DFT (PBEsol) run on Au4NI(100) surface (space group I-4m2), slab thickness = 7.2 Å finished: electron affinity (EA) = 3.88 eV
DFT (PBEsol) run on MnZnCl4, free-standing 2D crystal finished: ionization potential = 6.39 eV
r2SCAN+D3(BJ) run on InBr3 (space group C2/m), free-standing 2D crystal, 1 layer thick (remark: doubtful) finished: electron effective mass = 0.68 m₀
DFT (PBE) run on ZrMoP2(11-20) surface (space group P-6m2), slab thickness = 9.9 Å finished: workfunction = 3.92 eV
DFT (LDA) run on ordered FeTe0.5Se1.5 (space group Pm) (remark: doubtful: the gap is so narrow that the bands may be crossed or inverted) finished: calculated electronic band gap = 0.08 eV
DFT (PBEsol) run on Nb2CAs MAX phase (space group P63/mmc) finished: density of states N(E) averaged over approximately E_F ± 0.4 eV = 0.358 states/eV per atom
DFT (r2SCAN) run on Ru2CoNi3Al6 (space group Cmmm), neutral C(i) defect, 36-atom simulation cell, with respect to the elemental phases finished: energy of formation = 2.71 eV
DFT (PBEsol) run on PtInAl (space group I-4m2), Ag(Pt) defect, doped with 25% silver and biaxially strained by +3.6% in the (001) plane finished: unit-cell parameter a = 4.510 Å, length of lattice vector c = 5.967 Å, average of the 8 shortest interatomic distances from the doping site = 2.777 Å, relative change in mean atomic volume = 1.093 %
DFT (PBE) run on ordered GaAs0.5Sb0.5(11-20) surface (space group P3m1), slab thickness = 8.5 Å finished: γ_surf = 0.37 J/m²
PET-OMat-S (machine-learned potential) run on ordered BiTe0.5Se0.5 (space group P3m1), S(Se) defect (site 1 of 3), substituted fraction x = 1/9 (remark: doubtful: it includes the strain energy of another functional's geometry) finished: substitution energy = 0.16 eV
DFT (PBEsol) run on YTh (space group P4/mmm) finished: bulk modulus B = 51 GPa
PBE+D3(BJ) run on 1T-SnSe2 finished: average volume per atom = 25.5 A^3/atom; vs observed: volume 25.64 Å³/atom (diffraction)
PET-MAD-S 1.6 (machine-learned potential) run on GeSc2SeTe3 (space group Imm2), (100) surface, 8.6 Å film finished: γ_surf = 0.21 J/m²
revPBE+D3 run on rock salt BaS(110) surface (space group Fm-3m), slab thickness = 11.2 Å finished: γ_surf = 0.87 J/m²
DFT (PBE) run on MoTe2, free-standing 2D crystal finished: electron affinity (EA) = 3.81 eV
hybrid DFT (HSE06) run on Al2NP(11-20) surface (space group R3m), slab thickness = 6.9 Å finished: electron affinity (EA) = 3.59 eV
DFT (LDA) run on BiSb3Se2Te4 (space group Cm), sheet, 1 layer finished: electron affinity (EA) = 4.62 eV
DFT (PBEsol) run on Na4IrO4(001) surface (space group I4/m), slab thickness = 7.0 Å finished: workfunction = 3.32 eV
DFT (PBEsol) run on L11 NiCu(11-20) surface, slab thickness = 3.7 Å finished: workfunction = 4.56 eV
DFT (LDA) run on ZrPtGe2 (space group Pmn21) finished: calculated electronic band gap = 0.00 eV
DFT (PBE) run on CrB-type NiB(001) surface, slab thickness = 7.4 Å finished: density of states N(E) averaged over approximately E_F ± 0.2 eV = 0.333 states/eV per atom
MACE-MPA-0 (machine-learned potential) run on ordered Si6Sn0.5Ge0.5C5 (space group Amm2) finished: bulk modulus B = 171 GPa
DFT (PBEsol) run on ordered HgS0.5Se0.5(010) surface (space group Cm), slab thickness = 6.4 Å finished: γ_surf = 0.19 J/m²
AM05 run on ordered PtGe0.5Si0.5(010) surface (space group Pmc21), slab thickness = 18.1 Å finished: density of states N(E) averaged over approximately E_F ± 0.2 eV = 0.396 states/eV per atom